DFT results

Within MACE-MPA-0 (machine-learned potential), BiSc6AlN8 in Pmm2 (remark: without LO-TO splitting) is found to have a top optical phonon of 628 cm⁻¹.

Within GGA-PBEsol, Pt2Ni2GeSi3 in Pm (+0.8% biaxial strain in the (001) plane) is found to have a volume of 14 Å³ per atom.

Within HSE, tetragonal Mo1 O6 W1 in No. 99 is found to have a computed smallest direct gap of 1.196 eV.

Within r²SCAN, tetragonal Ba1 Mn1 Sb2 in No. 139 is found to have a largest spin moment on one atom of 4.154 μB. Measurements on it find an ordered moment of 3.95 μB (for Mn, at 4 K, by neutron diffraction, on a single crystal).